CsH2PO4 (caesium dihydrogen phosphate) (P2_1/m), uniaxial ε_[001] = -4.5%, ε_⊥ = 0 by HSE06 hybrid DFT → calculated E_g 7.31 eV
wurtzite ZnS (P63mc), +1.2% biaxial strain in the (0001) plane by GGA-PBE → strain perpendicular to the (0001) plane -0.693 %
gold indium chloride (AuInCl4) (C2/m) by PBE+D3(BJ) → E_f -0.74 eV atom⁻¹
W2Se3Te (P3m1) by rSCAN → calculated minimum vertical band gap 1.242 eV
ordered Sc0.5Al0.5N (P4/mmm), -1.6% isotropic strain within the (110) plane by r2SCAN meta-GGA → frequency of the lowest Γ-point optical mode (negative values denote imaginary frequencies) 53.45 cm-1
Ag-Cu-Sn compound Ag2CuSn (Pmm2) by GGA-PBE → D(E) averaged from about 0.2 eV below to about 0.2 eV above E_F 0.279 states/eV per atom
indium gallium aluminum phosphide (InGaAlP3) (P3m1) by GFN1-xTB (tight binding) (remark: without LO-TO splitting) → highest phonon wavenumber at q = 0 (without LO–TO splitting) 388 cm-1
Ti2Pt2S7Se (Cm), on the lattice of Sn2Pt2S7Se by GGA-PBE → mean nearest-neighbour (NN) spacing 2.382 Å, average distance from the Ti site to its 6 nearest neighbors 2.549 Å
vanadium platinum selenide (VPt3Se8) (P2/m) by DFT-LDA → net spin moment 0.12 Bohr magnetons per atom
GeC (germanium carbide) (Imm2) by rev-vdW-DF2 (remark: doubtful) → D(E) averaged from about 0.2 eV below to about 0.2 eV above E_F 0.315 states/eV per atom
Ga2O3 (gallium sesquioxide) (R3m) by CHGNet 0.3.0 (machine-learned potential) → atomic volume 10.7 Å3/atom; vs experimental value: Ga2O3 (C2/m): volume = 10.44 Å³/atom (273 K, diffraction)
ordered IrGe0.5Si0.5 (P2_1/m) by GGA-PBEsol → average distance from the Ir site to its 10 nearest neighbors 2.679 Å